Calculated properties

Cs2NaInCl6 (Fm-3m) was studied in r2SCAN+rVV10, where its frequency of the highest optical mode at q = 0 neglecting LO–TO splitting equals 298 cm^-1, its Raman shift of the strongest line from 120 to 400 cm⁻¹ equals 139 cm^-1, its absolute Raman efficiency of the dominant line in the 120–400 cm⁻¹ window equals 109.5 10⁻⁹ per cm and steradian, its total Raman scattering efficiency in the 120–400 cm⁻¹ range (excluding LO modes) equals 209.0 10⁻⁹ per cm and steradian and its integrated intensity of the dominant Raman line in the 120 to 400 cm⁻¹ window normalised to the sum over all lines above 50 cm⁻¹ (LO lines excluded) equals 50 %. When it is measured, the highest zone-centre phonon is 292 cm⁻¹ (powder, Raman spectroscopy).

Within r2SCAN meta-GGA, BaSrTi2O6 (R3m) is found to have a frequency of the highest optical mode at q = 0 neglecting LO–TO splitting of 805 cm^-1, a Raman shift of the strongest line from 120 to 400 cm⁻¹ of 248 cm^-1, an absolute Raman efficiency of the dominant line in the 120–400 cm⁻¹ window of 3502.2 10⁻⁹ per cm and steradian, a total Raman scattering efficiency in the 120–400 cm⁻¹ range (excluding LO modes) of 6552.8 10⁻⁹ per cm and steradian and an integrated intensity of the dominant Raman line in the 120 to 400 cm⁻¹ window normalised to the sum over all lines above 50 cm⁻¹ (LO lines excluded) of 42 %.